Computed values

orthorhombic Ni$_{3}$PdSi$_{4}$ in Pmc2$_{1}$, no. 26 / SevenNet-l3i5 (machine-learned potential) (remark: without LO-TO splitting) / highest zone-center phonon: 398 cm-1
tetragonal AuHf$_{2}$ in I4/mmm, no. 139, +4.5% biaxial strain in (001), no Poisson relaxation / PBE (remark: without LO-TO splitting) / highest zone-center phonon: 142 cm-1
monoclinic HfMo$_{2}$V in P2/m, no. 10 / PBEsol (remark: without LO-TO splitting) / highest zone-center phonon: 265 cm-1
Se in P3121, -3% biaxial strain in the (0001) plane / r2SCAN+rVV10 (remark: without LO-TO splitting) / highest zone-center phonon: 220 cm-1 [experiment: unstrained Se (trigonal selenium, P3121): highest zone-centre phonon 237 cm⁻¹ (single crystal, A1, Raman)]
tetragonal O$_{6}$Pb$_{2}$SnZr in P4mm, no. 99 / MACE-MPA-0 (machine-learned potential) (remark: without LO-TO splitting) / highest zone-center phonon: 695 cm-1
wurtzite gallium nitride, uniaxial strain ∥ [11$\bar{2}$0]: +1% / PBEsol (remark: without LO-TO splitting) / highest zone-center phonon: 675 cm-1 [experiment: unstrained GaN (P63mc): highest zone-centre phonon 692 cm⁻¹ (300 K, inelastic x-ray scattering)]
tetragonal C$_{3}$Hf$_{2}$Ti in I4/mmm, no. 139 / PBE (remark: without LO-TO splitting) / highest zone-center phonon: 690 cm-1
tetragonal SrTiO$_{3}$ (strontium titanate) in P4mm, no. 99 / PBEsol (remark: without LO-TO splitting) / highest zone-center phonon: 546 cm-1 [experiment: SrTiO3 (cubic perovskite, Pm-3m): highest zone-centre phonon 544 cm⁻¹ (single crystal, 300 K, infrared ellipsometry)]
cubic AgCo$_{2}$Ta in Fm$\bar{3}$m, no. 225 / PET-OMat-S (machine-learned potential) (remark: without LO-TO splitting) / highest zone-center phonon: 226 cm-1
orthorhombic Al$_{2}$O$_{5}$Sn in Cmcm, no. 63 / MACE-MPA-0 (machine-learned potential) (remark: without LO-TO splitting) / highest zone-center phonon: 819 cm-1
rutile SnO2 in P42/mnm, at 4.5 GPa / PBE (remark: doubtful; without LO-TO splitting) / highest zone-center phonon: 741 cm-1 [experiment: SnO2 (rutile, P42/mnm) at ambient pressure: highest zone-centre phonon 776 cm⁻¹ (single crystal, B2g, Raman)]
tetragonal AlS$_{4}$Ta in I4$_{1}$md, no. 109 / SevenNet-0 (machine-learned potential) (remark: without LO-TO splitting) / highest zone-center phonon: 408 cm-1
rhombohedral GeSSnTe in R3m, no. 160 / CHGNet 0.3.0 (machine-learned potential) (remark: without LO-TO splitting) / highest zone-center phonon: 151 cm-1
orthorhombic tridymite (silica) in C222$_{1}$, no. 20, +2.4% biaxial strain in (001), no Poisson relaxation / PBE (remark: without LO-TO splitting) / highest zone-center phonon: 1223 cm-1 [experiment: unstrained SiO2 (rutile (stishovite), P42/mnm): highest zone-centre phonon 967 cm⁻¹ (Raman scattering)]
trigonal C$_{4}$Ta$_{5}$V in P$\bar{3}$m1, no. 164 / PET-OMat-S (machine-learned potential) (remark: without LO-TO splitting) / highest zone-center phonon: 659 cm-1
rhombohedral ClCs$_{2}$I in R$\bar{3}$m, no. 166 / PBEsol (remark: without LO-TO splitting) / highest zone-center phonon: 105 cm-1